Simulation summary

| Compound | Space group | System | measured | Functional | Remark | Result |
|---|---|---|---|---|---|---|
| WIrO₄(001) surface | P2₁/c | film thickness 10.4 Å | - | r²SCAN | doubtful | workfunction 5.27 eV |
| CeCuSb₂ | P4/nmm | - | - | GGA-PBEsol | - | formation energy from the elements -0.66 eV per atom |
| RbKCl₂ | P4/mmm | Cu(K), site fraction 1/8 | - | PBE+D3(BJ) | doubtful: it includes the strain energy of another functional's geometry | substitution energy 4.13 eV |
| Ge₂SeTe | P2₁/m | 2D sheet, layer count 1 | - | HSE06@PBE | - | EA 3.50 eV |
| B1 TaC(110) surface | - | film thickness 6.3 Å | - | GGA-PBEsol | - | average DOS within approximately ±0.2 eV of the Fermi level 0.353 states/eV per atom |
| HfZr₂N₃ | P2₁/m | neutral V(N) (next to 2 Hf and 4 Zr), pure-element reservoirs, 24-atom supercell | - | GGA-PBEsol | - | E_f 3.57 eV |
| YSc₄N₅ | I4/mmm | neutral V(Y), pure-element reservoirs, 50-atom supercell | - | r²SCAN | - | E_f 9.28 eV |
| SnSi7 | P-4m2 | Ga substituting for Si (site 3 of 4), 3.57% Ga | - | r²SCAN | - | unit-cell parameter a 3.933 angstrom; c-axis length 11.27 angstrom; ⟨d_NN⟩ (dopant site, 4-fold coordination) 2.402 angstrom; per-atom volume change ΔV/V_0 0.401 % |
| PtSeTe | P3m1 | 2D sheet, layer count 1 | - | GGA-PBE | - | workfunction 4.97 eV |
| Ba₂H₃NO₆ | P-62m | - | - | PBE+D3(BJ) | - | formation energy from the elements -1.61 eV per atom |
| TaSiCSn | Pmm2 | neutral Si(C), pure-element reservoirs, 32-atom supercell | - | GGA-PBEsol | doubtful: it includes the strain energy of another functional's geometry | E_f -4.79 eV |
| In₃Al₂As₄Sb | P1 | Ge(In) (site 1 of 3), site fraction 1/9 | - | GGA-PBEsol | doubtful | substitution energy 0.98 eV |
| SnSiGe2 | Pm | - | - | LDA | - | average DOS within approximately ±0.4 eV of the Fermi level 0.064 states/eV per atom |
| In3Ga2AlN6 | P3m1 | neutral In vacancy (site 1 of 3), 36-atom cell | - | AM05 | doubtful: the moment doesn't fit the electron count, so bands are partly filled on this k-mesh | total magnetic moment per cell 2.853 Bohr magnetons; maximum spin magnetic moment on a single atom 0.633 Bohr magnetons |
| SbAsP₂ | P1 | 2D sheet, 2 ML | - | LDA | doubtful | valence band maximum below the vacuum level 3.97 eV |
| LaYGeI₂ | R3m | - | - | r²SCAN | - | conduction-band effective mass 0.41 m0 |
| FeB-type ZrGe(001) surface | - | film thickness 10.8 Å | - | GGA-PBE | - | surface energy σ 1.33 J/m^2 |
| γ-KNO₃(11-20) surface | - | film thickness 8.3 Å | - | PBE0@PBE | - | computed smallest direct gap 6.077 eV |
| Sn3S2Se4 | C2/m | - | - | r2SCAN+D3(BJ) | - | computed smallest direct gap 1.132 eV |
| K2NiF4-type Ba₂ZrS₄(100) surface | - | film thickness 12.3 Å | - | GGA-PBEsol | - | EA 3.70 eV |
| Ni3PdSiGe3 | Pm | - | - | optB86b-vdW | - | average DOS within approximately ±0.4 eV of the Fermi level 0.310 states/eV per atom |
| LiGe₂N₃ | Cmc2₁ | Sb(Ge), site fraction 1/12 | undoped LiGe2N3 (Cmc21): band gap 4.16 eV | GGA-PBEsol | - | computed largest eigenvalue gap in the neighborhood of the Fermi level 1.928 eV; computed electronic gap between occupied and empty levels 0.000 eV |
| RhPtO₄ | Cmmm | - | - | GGA-PBE | - | unit-cell parameter a 6.423 angstrom; lattice constant b 6.474 angstrom; c-axis length 3.159 angstrom |
| ZnAlGaSe₄ | I-4 | neutral Ga(Al), periodic cell with 35 atoms | - | r²SCAN | - | mean outward NN displacement Δr around the defect 0.020 angstrom; largest host-atom relaxation distance 0.027 angstrom |